Q: What does PET-OMat-S (machine-learned potential) give for YGaAlN3 in #156?
A: The atomic volume is 11 A^3/atom.

Q: What does PBE give for hexagonal Gd2O3 in #164?
A: The atomic volume is 14 A^3/atom.
In experiments on Gd2O3 (Ia-3), the volume is 15.80 Å³/atom (293 K, diffraction).

Q: What does PBE give for Ba6SiN2Te in #187?
A: The atomic volume is 33 A^3/atom.

Task: estimate the PET-MAD-S 1.6+D3(BJ) (machine-learned potential) result for ordered Ag3CrO4Br0.5Cl0.5 in #99 (-1% uniaxial strain along [100]).
Answer: atomic volume 16 A^3/atom

Task: estimate the GFN1-xTB (tight binding) result for ordered In0.75Al0.25N in #6 (+1.5% biaxial strain in the (100) plane).
Answer: atomic volume 16 A^3/atom

Task: estimate the MACE-MPA-0 (machine-learned potential) result for RuIrO4 in #65 (-2.4% biaxial strain in the (010) plane).
Answer: atomic volume 11 A^3/atom

Task: estimate the MACE-MPA-0 (machine-learned potential) result for MgCu2-type ThRu2.
Answer: atomic volume 19 A^3/atom
In experiments on it, the volume is 18.67 Å³/atom (diffraction).

Q: What does PBE+U give for Tb2NiO4 in #64?
A: The atomic volume is 12 A^3/atom.

Task: estimate the SevenNet-l3i5 (machine-learned potential) result for BAl2N3 in #186.
Answer: atomic volume 9 A^3/atom

Q: What does r2SCAN give for ordered In0.6Al0.4As in #8 (+0.75% biaxial strain in the (001) plane)?
A: The atomic volume is 26 A^3/atom.

Q: What does r2SCAN give for ordered W0.5Mo0.5Al5 in #149 (+0.75% uniaxial strain along [1-100])?
A: The atomic volume is 15 A^3/atom.

Task: estimate the SevenNet-0 (machine-learned potential) result for SrPbHf2O6 in #121.
Answer: atomic volume 14 A^3/atom